First-principles data

Calculations on RuSTe in Cm ((001) biaxial strain, ε = +1%) with DFT-PBEsol yield a lattice constant a of 18.81 Å, a b-axis length of 3.744 Å, a lattice constant c of 5.086 Å, a density ρ of 7.253 g/cm³, a mean NN distance of 2.410 Å and a minimum distance from Te to its nearest neighbors of 2.543 Å.
With DFT-r2SCAN, we obtain for calcite-type FeBO3 in R-3c (ferromagnetic order) a lattice constant a of 4.645 Å, a lattice constant c of 14.48 Å, a density ρ of 4.221 g/cm³ and a mean NN distance of 1.510 Å. Experiment gives FeBO3 (calcite type, R-3c) a = 4.628, c = 14.488 Å (298 K, X-ray powder diffraction). Experiment gives FeBO3 (trigonal, R-3c) a density of 4.28 g/cm³ (298 K, X-ray density).
With DFT-PBEsol, we obtain for NaYSi2O6 in P4/mmm (pressure: 4 GPa) a lattice constant a of 3.529 Å, a lattice constant c of 7.142 Å, a density ρ of 4.929 g/cm³, a mean NN distance of 1.900 Å and a mean bond length between the Si site and its 6 nearest neighbours of 1.778 Å.
Calculations on TiOF2 in P4/mmm (pressure: 4.5 GPa) with DFT (LDA) yield a lattice constant a of 3.815 Å, a lattice constant c of 3.621 Å, a density ρ of 3.210 g/cm³, a mean NN distance of 1.859 Å, a minimum distance from O to its nearest neighbors of 1.811 Å and a largest O–ligand distance in the first coordination shell of 1.811 Å. As measured, TiOF2 (cubic, Pm-3m) at ambient pressure has a density of 3.09 g/cm³ (X-ray diffraction).
Calculations on Li2HfWO6 in R3 (+3.6% uniaxial strain along [0001]) with DFT-PBE yield a lattice constant a of 5.155 Å, a lattice constant c of 14.44 Å, a density ρ of 7.077 g/cm³, a mean NN distance of 1.970 Å, a minimum distance from Hf to its nearest neighbors of 2.011 Å and a largest Hf–ligand distance in the first coordination shell of 2.195 Å.
With DFT-PBE, we obtain for PbSi5Ge6 in P3m1 (uniaxially strained by +2% along [0001]) a lattice constant a of 4.015 Å, a lattice constant c of 20.53 Å, a density ρ of 4.538 g/cm³, a mean NN distance of 2.470 Å, a minimum distance from Ge to its nearest neighbors of 2.427 Å and a largest Ge–ligand distance in the first coordination shell of 2.846 Å.
Calculations on RuFe in Cmmm (at 12 GPa) with DFT-PBE yield a lattice constant a of 2.805 Å, a b-axis length of 4.293 Å, a lattice constant c of 4.166 Å, a density ρ of 10.39 g/cm³, a mean NN distance of 2.511 Å and a minimum distance from Fe to its nearest neighbors of 2.511 Å.
Calculations on In4GaAs2Sb3 in Cm with DFT-PBEsol yield a lattice constant a of 14.67 Å, a b-axis length of 4.444 Å, a lattice constant c of 10.86 Å, a density ρ of 5.638 g/cm³, a mean NN distance of 2.626 Å and a β angle of the conventional unit cell of 119.7 degrees.
With DFT (LDA), we obtain for TiNbAlC in P-3m1 (uniaxially strained by +2.4% along [1-100]) a lattice constant a of 3.098 Å, a lattice constant c of 13.56 Å, a density ρ of 5.372 g/cm³, a mean NN distance of 2.298 Å, a minimum distance from Nb to its nearest neighbors of 2.150 Å and a largest Nb–ligand distance in the first coordination shell of 2.170 Å.
With DFT-PBE, we obtain for Ta2O5 in Pmmn ((100) biaxial strain, ε = -0.75%) a lattice constant a of 3.893 Å, a b-axis length of 13.03 Å, a lattice constant c of 3.876 Å, a density ρ of 7.466 g/cm³, a mean NN distance of 1.943 Å and a minimum distance from O to its nearest neighbors of 1.908 Å. As measured, unstrained Ta2O5 (α (tetragonal)) has a density of 8.37 g/cm³ (296 K).
Calculations on SrNiMn2O6 in C2/m with PBE+U yield a lattice constant a of 20.46 Å, a b-axis length of 3.888 Å, a lattice constant c of 5.679 Å and a β angle of the conventional unit cell of 96.70 degrees.
With DFT-PBE, we obtain for MnFeCo3Ni3 in P-4m2 ((001) biaxial strain, ε = -1%) a lattice constant a of 3.525 Å, a lattice constant c of 7.133 Å, a density ρ of 8.688 g/cm³, a mean NN distance of 2.491 Å, a minimum distance from Ni to its nearest neighbors of 2.490 Å and a largest Ni–ligand distance in the first coordination shell of 2.525 Å.
With DFT-PBEsol, we obtain for AgCuTa2O6 in R32 a lattice constant a of 5.314 Å, a lattice constant c of 14.06 Å, a density ρ of 9.118 g/cm³, a mean NN distance of 2.025 Å, a minimum distance from Ag to its nearest neighbors of 2.257 Å and a largest Ag–ligand distance in the first coordination shell of 2.257 Å.
With DFT-PBEsol, we obtain for Hf2Ti3N5 in R-3m (uniaxially strained by +1% along [0001]) a lattice constant a of 3.067 Å, a lattice constant c of 37.61 Å, a density ρ of 9.279 g/cm³, a mean NN distance of 2.156 Å, a minimum distance from Ti to its nearest neighbors of 2.123 Å and a largest Ti–ligand distance in the first coordination shell of 2.166 Å.
With DFT-PBEsol, we obtain for Pb4C3Ge in Amm2 a lattice constant a of 3.838 Å, a b-axis length of 7.954 Å, a lattice constant c of 11.30 Å, a density ρ of 9.027 g/cm³, a mean NN distance of 2.354 Å and a minimum distance from Ge to its nearest neighbors of 2.597 Å.
With DFT-PBE, we obtain for Pb2CGe in P63mc (uniaxially strained by +3.6% along [1-100]) a lattice constant a of 4.206 Å, a lattice constant c of 14.08 Å, a density ρ of 7.889 g/cm³, a mean NN distance of 2.462 Å, a minimum distance from C to its nearest neighbors of 2.342 Å and a largest C–ligand distance in the first coordination shell of 2.516 Å.
With DFT-PBE, we obtain for YPbPS in P4/mmm a lattice constant a of 4.108 Å, a lattice constant c of 5.840 Å, a density ρ of 6.052 g/cm³, a mean NN distance of 2.905 Å, a minimum distance from Y to its nearest neighbors of 2.905 Å and a largest Y–ligand distance in the first coordination shell of 2.920 Å.
With DFT-r2SCAN, we obtain for Ti2V2Si3Ge in Pm (-2.4% uniaxial strain along [100]) a lattice constant a of 4.789 Å, a b-axis length of 3.657 Å, a lattice constant c of 6.411 Å, a density ρ of 5.244 g/cm³, a mean NN distance of 2.443 Å and a minimum distance from Ti to its nearest neighbors of 2.459 Å.
Calculations on Ga3Al2Sb5 in R3m (-1.5% uniaxial strain along [1-100]) with DFT-PBEsol yield a lattice constant a of 4.296 Å, a lattice constant c of 53.24 Å, a density ρ of 5.053 g/cm³, a mean NN distance of 2.641 Å, a minimum distance from Sb to its nearest neighbors of 2.636 Å and a largest Sb–ligand distance in the first coordination shell of 2.671 Å.
With DFT-PBEsol, we obtain for GaAlO3 in Cm ((001) biaxial strain, ε = -2%) a lattice constant a of 11.80 Å, a b-axis length of 2.924 Å, a lattice constant c of 5.812 Å, a density ρ of 4.937 g/cm³, a mean NN distance of 1.819 Å and a minimum distance from O to its nearest neighbors of 1.766 Å.
Calculations on WMoTe4 in P-6m2 ((0001) biaxial strain, ε = -1.6%) with rev-vdW-DF2 yield a lattice constant a of 3.493 Å, a lattice constant c of 14.22 Å, a density ρ of 8.732 g/cm³, a mean NN distance of 2.732 Å, a minimum distance from Mo to its nearest neighbors of 2.729 Å and a largest Mo–ligand distance in the first coordination shell of 2.729 Å.
With PBE+D3(BJ), we obtain for CuC2N2S2 in P-1 ((010) biaxial strain, ε = +2%) a lattice constant a of 3.891 Å, a b-axis length of 5.529 Å, a lattice constant c of 6.103 Å, a density ρ of 2.468 g/cm³, a mean NN distance of 1.408 Å and a minimum distance from C to its nearest neighbors of 1.182 Å. Experimentally, CuC2N2S2 (triclinic chain structure, P-1) has a = 3.916, b = 5.656, c = 6.068 Å (295 K, synchrotron powder XRD, on the paper's own axes). Experimentally, unstrained CuC2N2S2 (P-1) has a density of 2.356 g/cm³.
Calculations on Ta2NbSbO10 in Pm (uniaxially strained by +2% along [100]) with DFT-PBE yield a lattice constant a of 3.971 Å, a b-axis length of 3.871 Å, a lattice constant c of 13.08 Å, a density ρ of 6.082 g/cm³, a mean NN distance of 1.909 Å and a minimum distance from Ta to its nearest neighbors of 1.846 Å.
With DFT-PBEsol, we obtain for InGa6AlN8 in Cm (uniaxially strained by +1.5% along [100]) a lattice constant a of 22.02 Å, a b-axis length of 3.202 Å, a lattice constant c of 5.565 Å, a density ρ of 5.901 g/cm³, a mean NN distance of 1.948 Å and a minimum distance from Ga to its nearest neighbors of 1.909 Å.